## Y3SnTe2 in C2/c, I substituting for Te (site 2 of 2), 1 in 12
DFT-r2SCAN results
density of electronic states g(E) within roughly 0.4 eV on either side of the Fermi level: 0.349 states/eV per atom

## Hf₂PtSe₃Te₃, 2D form
DFT (LDA) results
E_vac − E_CBM: 4.78 eV

## BaIrP in P2₁3, #198
DFT-r2SCAN results
unit-cell edge length a: 6.501 Å
experimental value: a = 6.531 Å

## As₃La₈PtTe₄ in R3̄m, #166, bromine-for-tellurium substitution (BrTe) (site 1 of 2), 1 in 8
r2SCAN+SOC results
remark: doubtful: it includes the strain energy of another functional's geometry
energy of substitution: 0.15 eV

## BeS₄Zn₃ in I4̄2m, #121, (100)-oriented surface, 7.8 Å film
vdW-DF2 results
remark: doubtful: it includes the strain energy of another functional's geometry
γ_surf: 1.26 J/m²

## Al₃La₄O₁₀ in I4/mmm, #139
DFT-PBEsol results
density of electronic states g(E) within roughly 0.4 eV on either side of the Fermi level: 0.210 states/eV per atom
Voigt–Reuss–Hill shear modulus: 105.8 GPa
Young's modulus E in the Hill approximation: 268.4 GPa
C11: 306.2 GPa
C12: 134.3 GPa
C13: 136.7 GPa

## Fe₂MnNi in P3m1, #156, neutral vacancy on the manganese sublattice (VMn), 36-atom cell
DFT-PBEsol results
remark: doubtful
density of electronic states g(E) within roughly 0.4 eV on either side of the Fermi level: 1.380 states/eV per atom
spin polarisation near the Fermi level: -1.67 %
net spin magnetisation per cell: 9.786 μ_B
largest on-site spin moment: 1.331 μ_B

## AsBiCa₂ in P4/mmm, #123, neutral bismuth antisite on the arsenic site (BiAs), 32-atom cell, from the pure elements
DFT-r2SCAN results
remark: doubtful
ΔEf: 0.81 eV

## Hf₅Ru₆Ta in Immm, #71, (001)-oriented surface, 6.8 Å film
DFT-HSE06 results
work function Φ: 4.35 eV

## In2PSb in Pm
HISS results
calculated largest gap near EF: 0.585 eV
calculated HOMO-LUMO gap: 0.585 eV

## alpha-GeSe, sulfur-for-selenium substitution (SSe), 1 in 16
DFT-HSE06 results
remark: doubtful: it includes the strain energy of another functional's geometry
energy of substitution: -0.04 eV

## Mg₅Pt₂ in C2/c, #15, (001)-oriented surface, 11.2 Å film
DFT-HSE06 results
density of electronic states g(E) within roughly 0.2 eV on either side of the Fermi level: 0.330 states/eV per atom

## Tl3SCl in C2/m, neutral Cl vacancy, 30-atom cell, from the pure elements
r2SCAN+rVV10 results
ΔEf: 3.09 eV

## Co₂Pd₃ in R3̄m, #166, (101̄1)-oriented surface, 4.6 Å film
DFT-PBEsol results
density of electronic states g(E) within roughly 0.2 eV on either side of the Fermi level: 1.403 states/eV per atom
spin polarisation near the Fermi level: -37.57 %
largest on-site spin moment: 1.922 μ_B

## CdP₄Si₂Zn in I4̄, #82, mercury-for-cadmium substitution (HgCd), 1 in 5
GAM results
energy of substitution: 0.74 eV

## GeSi₂ in P4̄m2, #115, neutral germanium antisite on the silicon site (GeSi) (site 4 of 5), 48-atom cell, Si-rich
DFT-HSE06 results
remark: doubtful: it includes the strain energy of another functional's geometry
ΔEf: -0.01 eV

## Ca₃Ga₃Ni₂ in P2₁/m, #11, hafnium-for-calcium substitution (HfCa) (9-fold site), 1 in 12
DFT-r2SCAN results
unit-cell edge length a: 4.164 Å
unit-cell edge length b: 14.65 Å
lattice parameter c: 5.697 Å
mean dopant-site bond length (CN = 9): 2.941 Å
change in average atomic volume: -2.271 %

## Ag₅Pt in P6̄2m, #189, (101̄0)-oriented surface, 12.8 Å film
DFT-PBEsol results
γ_surf: 1.18 J/m²

## GeMo₂Si₇W₂ in Cm, #8, neutral vacancy on the silicon sublattice (VSi) (next to 2 Mo, 5 Si and 3 W), 36-atom cell
DFT-r2SCAN results
mean outward relaxation of the nearest neighbours around the defect: -0.035 Å
maximum displacement of a host atom from its unrelaxed position: 0.157 Å

## C₄CrMo₂W in Imm2, #44
DFT-r2SCAN results
E_f: -0.09 eV atom⁻¹

## ScAg5 in F-43m
PET-MAD-S 1.6 (machine-learned potential) results
Voigt–Reuss–Hill shear modulus: 26.29 GPa
Young's modulus E in the Hill approximation: 71.16 GPa
C11: 103.8 GPa
C12: 69.40 GPa
C44: 34.94 GPa
highest phonon frequency at q = 0 for the cell used in the calculation: 269.0 cm^-1

## ordered GaP₀.₈Sb₀.₂ in Cm, #8, neutral vacancy on the phosphorus sublattice (VP) (site 3 of 4), 30-atom cell, from the pure elements
SOGGA11 results
remark: doubtful
ΔEf: 2.65 eV

## Co3Ge2 in R-3m
DFT-r2SCAN results
calculated band gap Eg: 0.00 eV

## GaInN₃Sc in Cm, #8, neutral gallium interstitial (Gaᵢ), 36-atom cell, from the pure elements
DFT-r2SCAN results
ΔEf: 4.65 eV

## Co12Cu3Pd in P-6m2
EAM (force field) results
B0: 167 GPa

## Ti4CrC2N3 in R3m
DFT-r2SCAN results
density of electronic states g(E) within roughly 0.4 eV on either side of the Fermi level: 0.269 states/eV per atom
spin polarisation near the Fermi level: -16.94 %
largest on-site spin moment: 2.415 μ_B

## AuCuPd₄ in P4/mmm, #123
EAM (force field) results
remark: without LO-TO splitting
highest Γ-point phonon frequency: 219 cm^-1

## Al₄Co₂PtRu in C2/m, #12, zinc-for-cobalt substitution (ZnCo), 1 in 8
DFT-HSE06 results
remark: doubtful
energy of substitution: -1.09 eV

## FeO₆Pd₂, neutral palladium antisite on the iron site (PdFe) in a sheet, 36-atom cell
TM results
remark: doubtful
E_vac − E_CBM: 7.05 eV

## CaN₂Si in I4̄2d, #122, (110)-oriented surface, 3.7 Å film
DFT-r2SCAN results
E_vac − E_CBM: 1.79 eV

## MgO in Fm-3m, Nb substituting for Mg, 6.25% Nb
DFT-r2SCAN results
net spin magnetisation per cell: 3 μ_B
largest on-site spin moment: 1.690 μ_B

## BaBiSbZn in I4/mmm, #139
PET-OMAD-S (machine-learned potential) results
B0: 35 GPa